DFT results

- orthorhombic tridymite (SiO2) (space group C2221), +3% axial strain in the [010] direction: GLLB-SC (remark: doubtful) hole effective mass mh* harmonically averaged over directions 5.907 m_e
- ordered Mg0.25Cd0.75S (space group P3m1): PBE G_VRH 17.66 GPa, Young's modulus (Voigt–Reuss–Hill average) 47.79 GPa, elastic constant C11 79.20 GPa, elastic constant C12 45.01 GPa, elastic constant C13 38.03 GPa
- Eu2FeC4 (space group Ibam): PBE+U atomic volume 15.4 Å3/atom
- TiSiO4 (space group I-4), +0.5% biaxial strain parallel to (110): PBE a-axis lattice constant 5.615 angstrom, unit-cell parameter c 7.991 angstrom, volumetric mass density 1.845 g/cm^3, average nearest-neighbour interatomic distance 1.664 angstrom, minimum first-shell coordination distance d_min of Ti 1.812 angstrom, largest Ti–ligand distance in the first coordination shell 1.812 angstrom
- PbGe2C (space group P3m1), under 6 GPa: SCAN theoretical electronic band gap 0.00 eV
- RuB2-type OsB2, under 12 GPa: r2SCAN a-axis lattice constant 2.841 angstrom, unit-cell parameter b 4.638 angstrom, unit-cell parameter c 4.044 angstrom, volumetric mass density 13.20 g/cm^3, average nearest-neighbour interatomic distance 1.917 angstrom, minimum first-shell coordination distance d_min of B 1.798 angstrom; vs measured: OsB2 (Pmmn): a = 2.873 Å (powder XRD, on the paper's own axes); OsB2 (orthorhombic, Pmmn) at ambient pressure: density 12.83 g/cm³ (theoretical density from lattice)
- ordered Cd0.5Zn0.5S0.5Se0.5 (space group P3m1), -1.5% biaxial strain parallel to (11-20): HSE06@PBE theoretical electronic band gap 1.70 eV; vs measured: Cd0.5Zn0.5S0.5Se0.5 (wurtzite, P63mc): band gap 2.45 eV (film, 300 K, optical transmission)
- Sc2V2PdCu (space group P4/mmm): PBEsol atomic volume 15.9 Å3/atom
- Hf2Zr (space group P-3m1), under 1 GPa: SCAN near-Fermi-level density of states (DOS, window half-width ≈ 0.2 eV) 0.763 states/eV per atom
- AgInAsCl (space group P3m1), -1% biaxial strain parallel to (0001): r2SCAN a-axis lattice constant 4.243 angstrom, unit-cell parameter c 7.123 angstrom, volumetric mass density 4.979 g/cm^3, average nearest-neighbour interatomic distance 2.550 angstrom, minimum first-shell coordination distance d_min of Ag 2.509 angstrom, largest Ag–ligand distance in the first coordination shell 2.738 angstrom
- Ga3PAs2 (space group Cc), +1.5% biaxial strain parallel to (010): GLLB-SC hole effective mass mh* harmonically averaged over directions 0.154 m_e
- ordered Sn0.25Ge0.75 (space group P3m1), -0.8% biaxial strain parallel to (0001): PET-OMat-S (machine-learned potential) strain-induced change in total energy 1.249 meV atom⁻¹, average in-plane stress (σxx + σyy)/2 (tensile > 0) -0.941 GPa